hybrid DFT (HSE06) predicts that Gd12YCu3O24 in P-1 has a computed energy band gap of 2.40 eV.
DFT (r2SCAN) gives rhombohedral C4TiW3 in R3m, rhombohedral a ΔE_f of -0.36 eV/atom.
hybrid DFT (HSE06) predicts that AgVMoS4 in Cmcm has a computed E_g^dir of 0.95 eV.
an estimate of Ce³⁺'s light (r²SCAN+U ΔSCF and a learned potential's force constants) gives orthorhombic Ba2CaH6 in Cmce, orthorhombic a predicted Stokes shift ΔS of the Ce³⁺ activator of 0.53 eV and an estimated bandwidth of each component of the Ce³⁺ emission doublet at 300 K of 389 meV.
DFT (PBEsol) predicts that tetragonal Ge2Ni2Sr in I4/mmm, tetragonal has an atomic volume of 17.3 Å³/atom.
r²SCAN+rVV10, averaged at 300 K gives rhombohedral F6GaHg3 in R-3m, rhombohedral an average hole effective mass of 1.80 mₑ.
r²SCAN+rVV10 gives orthorhombic tin diselenide in Pca2_1, orthorhombic a modulus of rigidity of 12 GPa and a modulus of elasticity of 29 GPa.
Experiment gives CuCr2O4 (I41/amd) a density of 5.4 g/cm³ (tetragonal spinel). r²SCAN+U gives tetragonal copper chromite in I4_1/amd, tetragonal a crystal density of 5.39 g/cm3 and an energy relative to competing phases of 5 meV atom⁻¹.
DFT (r2SCAN) predicts that tetragonal KNaRh2Sn5 in I4/mcm, tetragonal has a ΔE_f of -0.32 eV/atom.
r²SCAN+rVV10 predicts that monoclinic Bi7InS12 in Pm, monoclinic has a total magnetic moment per atom of 0.00 Bohr magnetons per atom.
the study of adsorption in HSE06+D4 (starting from r²SCAN's structures) predicts that the (100) surface of orthorhombic C2Hf5N8Sc5 in Cmmm, orthorhombic has a H adsorption energy (HSE06+D4) of -0.14 eV.
hybrid DFT (HSE06) gives hexagonal AgBe4O7Sb in P6_3mc, hexagonal a computed E_g^dir of 4.30 eV and a computed band-gap energy (incl. SOC) of 4.18 eV.
hybrid DFT (HSE06) predicts that orthorhombic O7RuY3 in C222_1, orthorhombic has a computed energy band gap of 2.33 eV.
HSE06 with spin-orbit coupling where it matters, at 300 K gives Ag2MgSn2Cl8 in C2 a m*_DOS,h (HSE06) of 6.86 mₑ.
r²SCAN+U+rVV10 predicts that triclinic copper selenate in P-1, triclinic has a modulus of rigidity of 34 GPa and a modulus of elasticity of 85 GPa.
hybrid DFT (HSE06) predicts that trigonal AsGa3InSb3 in P3m1, trigonal has a computed E_g^dir of 0.54 eV and a computed band-gap energy (incl. SOC) of 0.30 eV.